alpha-scandium was studied in revPBE+D3, where its compressional wave velocity v_p equals 5.72 km s⁻¹, its S-wave velocity V_S equals 3.34 km s⁻¹ and its characteristic Debye temperature Θ equals 387 K. In the lab, it shows a longitudinal speed of sound of 5.57 km/s (polycrystal, transducer transit time), a transverse speed of sound of 3.07 km/s and a Debye temperature of 346.7 K (hcp (α), value at 0 K). Within AM05, FeGe2 (I4/mcm) (remark: in its own antiferromagnetic order) is found to have a net magnetization of 0.0 μ_B/atom. dicalcium germanide (Pnma, no. 62) was studied in vdW-DF-cx, where its computed band-gap energy equals 0.2 eV. Within PBEsol, corundum-type Mg4Ta2O9 (P-3c1) is found to have an a of 5.161 Å and a length of lattice vector c of 14.015 Å. In the lab, Mg4Ta2O9 (P-3c1) shows a = 5.17, c = 14.143 Å (Nb2Mn4O9 type). ZrIrSn (P6̄2c, no. 190) was studied in r2SCAN+rVV10, where its formation energy from the elements equals -0.8 eV atom⁻¹. sursassite Mn₂Al₃Si₃O₁₁(OH)₃ was studied in PBE+U, where its isotropic shear modulus equals 73.8 GPa, its polycrystalline elastic modulus E equals 185 GPa, its ν (polycrystalline) equals 0.253, its C11 equals 197 GPa, its C12 equals 81.6 GPa and its C13 equals 75.0 GPa. Within HSE06, LiSAF (LiSAF) is found to have an isotropic shear modulus of 31.6 GPa, a polycrystalline elastic modulus E of 81.2 GPa, a ν (polycrystalline) of 0.284, a C11 of 102 GPa, a C12 of 37.9 GPa and a C13 of 45.4 GPa. Experiment gives it a Young's modulus of 109 GPa (trigonal, 300 K). Within RPBE, GdCd₄O(BO₃)₃ (Cm, no. 8) is found to have a spin magnetic moment of Gd of 6.79 μB. Within r²SCAN, Pd2ZrIn (Fm-3m) is found to have an a of 6.589 Å. When it is measured, a = 6.569 Å (polycrystal, 295 K, powder X-ray diffraction). Within PBEsol, cementite (iron carbide) is found to have a spin magnetic moment of Fe of 1.72 μB. lacunar spinel GaNb₄S₈ was studied in PBE, where its formation energy from the elements equals -1.0 eV atom⁻¹. Within PBEsol+U, orthorhombic yttrium orthoferrite (remark: of the electrons alone, at long wavelengths, on the crystal relaxed again in that) is found to have an optical index n of 2.49 and a birefringence of 0.0765. In the lab, it shows a size of the birefringence of 0.034 (single crystal, n_a - n_b, light along c, wavelengths 1100-1800 nm; later compensator data somewhat smaller, polarization rotation spectrum). Within PBEsol, TiBr2 (P-3m1) (remark: it relaxed far from the starting structure) is found to have an a of 3.415 Å and a length of lattice vector c of 6.948 Å. Measurements on it find a = 3.629, c = 6.492 Å (CdI2 type). Within PBE0, cesium chromate (Pnma, no. 62) is found to have an average volume per atom of 22 Å^3/atom. When it is measured, the volume is 20.71 Å³/atom (diffraction). Within revPBE, pentaniobium trisilicide (I4/mcm, no. 140) is found to have an average volume per atom of 16 Å^3/atom. When it is measured, the volume is 15.91 Å³/atom (diffraction). ScAg2 (I4/mmm) was studied in LDA, where its a equals 3.463 Å and its length of lattice vector c equals 8.675 Å. When it is measured, a = 3.519, c = 8.992 Å (MoSi2 type). Within r2SCAN+rVV10, IrGe (Pnma) is found to have an average volume per atom of 15 Å^3/atom. As measured, it has a volume of 15.37 Å³/atom (diffraction). C-type yttrium oxide was studied in BEEF-vdW, where its compressional wave velocity v_p equals 6.62 km s⁻¹, its S-wave velocity V_S equals 3.52 km s⁻¹ and its characteristic Debye temperature Θ equals 471 K. When Y2O3 (Ia-3) is measured, the longitudinal speed of sound is 6.66 km/s (cubic, polycrystal, 298 K, resonance), the transverse speed of sound is 3.609 km/s (cubic, polycrystal, 298 K, resonance) and the Debye temperature is 465 K (cubic, single crystal). Within r2SCAN+rVV10, fayalite (iron orthosilicate) is found to have a bulk modulus K of 145 GPa. In the lab, it shows a bulk modulus of 136.7 GPa (300 K, isothermal, isotropic average). thallium arsenic selenide (R3m, no. 160) was studied in r²SCAN, where its cohesive energy equals 2.77 eV atom⁻¹. Within AM05, A15 triniobium aluminide is found to have an a of 5.138 Å. When it is measured, a = 5.187 Å (Cr3Si type). Within vdW-DF2, pyrite-type osmium diselenide is found to have a formation energy from the elements of -0.1 eV atom⁻¹. When it is measured, the formation enthalpy is -0.415 eV/atom (298 K). Within rev-vdW-DF2, goslarite (ZnSO₄·7H₂O) is found to have an average volume per atom of 9 Å^3/atom. antifluorite magnesium plumbide was studied in revPBE, where its a equals 6.981 Å. When it is measured, a = 6.836 Å (antifluorite, 298 K).